DFT results

tetragonal Bi4MnTiCa2 (P-4m2, no. 115) by DFT (PBEsol) (remark: doubtful) => density ρ 8.017 g/cm^3, mean nearest-neighbor separation 3.014 Å, cell parameter a 4.411 Å, lattice constant c 10.85 Å, average of the 8 shortest interatomic distances from the Ti site 2.967 Å
cubic Si3N4 by DFT (PBE) => density ρ 3.946 g/cm^3, mean nearest-neighbor separation 1.816 Å, cell parameter a 7.787 Å, shortest interatomic distance involving Si 1.786 Å; vs experiment: density 4.03 g/cm³ (γ, spinel), a = 7.8 Å (γ, powder, X-ray diffraction)
MoC (P63mc) by DFT (PBE) => density ρ 7.589 g/cm^3, mean nearest-neighbor separation 2.049 Å, cell parameter a 3.544 Å, lattice constant c 17.38 Å, average of the 4 shortest interatomic distances from the Mo site 2.072 Å; vs experiment: MoC (hexagonal): density 9.06 g/cm³
monoclinic ordered Sc2Se1.5Te1.5 (Cm, no. 8) by PBE+D3(BJ) => density ρ 5.654 g/cm^3, mean nearest-neighbor separation 2.774 Å, cell parameter a 14.06 Å, unit-cell edge length b 3.685 Å, lattice constant c 9.155 Å, β (conventional cell) 98.16 deg
MoReTe4 (P-6m2) by rev-vdW-DF2 => density ρ 8.607 g/cm^3, mean nearest-neighbor separation 2.719 Å, cell parameter a 3.587 Å, lattice constant c 13.72 Å, average of the 3 shortest interatomic distances from the Te site 2.719 Å
Sc3AlN4 (P-6m2) by DFT (PBEsol) => density ρ 3.637 g/cm^3, mean nearest-neighbor separation 2.092 Å, cell parameter a 3.626 Å, lattice constant c 8.738 Å, average of the 4 shortest interatomic distances from the Sc site 2.112 Å
trigonal ordered PbSe0.5Te0.5 (P3m1, no. 156) by DFT (PBEsol) => density ρ 6.695 g/cm^3, mean nearest-neighbor separation 3.001 Å, cell parameter a 5.280 Å, lattice constant c 6.380 Å, average of the 4 shortest interatomic distances from the Pb site 3.049 Å
L12 Pt3V by DFT (PBE) => density ρ 17.58 g/cm^3, mean nearest-neighbor separation 2.770 Å, cell parameter a 3.917 Å, average of the 12 shortest interatomic distances from the Pt site 2.770 Å; vs experiment: a = 3.87 Å (diffraction)
orthorhombic PNbO4 (Cmmm, no. 65) by DFT (PBEsol) => density ρ 5.530 g/cm^3, mean nearest-neighbor separation 1.761 Å, cell parameter a 6.504 Å, unit-cell edge length b 6.532 Å, lattice constant c 2.656 Å, average of the 6 shortest interatomic distances from the P site 1.723 Å
rhombohedral BaTiO3 (R3m) by DFT (PBEsol) => density ρ 6.024 g/cm^3, mean nearest-neighbor separation 2.061 Å, cell parameter a 5.658 Å, lattice constant c 6.956 Å, shortest interatomic distance involving Ti 1.883 Å; vs experiment: a = 5.656, c = 6.953 Å (diffraction); BaTiO3 (P4mm): density 6.017 g/cm³ (theoretical (fully dense) density)
InAs, +2% uniaxial strain along [001] by DFT (PBEsol) => density ρ 5.555 g/cm^3, mean nearest-neighbor separation 2.641 Å, shortest As–neighbor distance in the first coordination shell 2.641 Å, largest As–ligand distance in the first coordination shell 2.641 Å, mean transverse normal strain -0.707 %; vs experiment: unstrained InAs (zincblende, F-43m): density 5.667 g/cm³
rhombohedral GaTlSeTe (R3m, no. 160) by r2SCAN+D3(BJ) => density ρ 6.596 g/cm^3, mean nearest-neighbor separation 2.659 Å, cell parameter a 4.095 Å, average of the 4 shortest interatomic distances from the Tl site 2.700 Å
tetragonal SnBaBr4 (P4/nmm, no. 129) by rVV10 => density ρ 4.809 g/cm^3, mean nearest-neighbor separation 3.022 Å, cell parameter a 5.704 Å, lattice constant c 12.22 Å, average of the 13 shortest interatomic distances from the Ba site 3.750 Å
orthorhombic ordered Sn0.25Ge0.75S (Cmmm, no. 65) by DFT (PBE) => density ρ 4.534 g/cm^3, mean nearest-neighbor separation 2.737 Å, cell parameter a 7.857 Å, unit-cell edge length b 11.08 Å, lattice constant c 3.911 Å, average of the 6 shortest interatomic distances from the S site 2.772 Å
cubic NbN (Fm-3m, no. 225) by DFT (PBEsol) => density ρ 8.504 g/cm^3, mean nearest-neighbor separation 2.185 Å, cell parameter a 4.371 Å, average of the 6 shortest interatomic distances from the Nb site 2.185 Å; vs experiment: density 8.4 g/cm³ (fcc, 298 K), a = 4.388 Å (δ, NaCl type, N-deficient, NbN0.88-NbN0.98)
cubic TaC (F-43m, no. 216) by r2SCAN meta-GGA => density ρ 11.50 g/cm^3, mean nearest-neighbor separation 2.084 Å, cell parameter a 4.812 Å, shortest interatomic distance involving Ta 2.084 Å; vs experiment: TaC (cubic, Fm-3m): density 14.5 g/cm³ (293 K)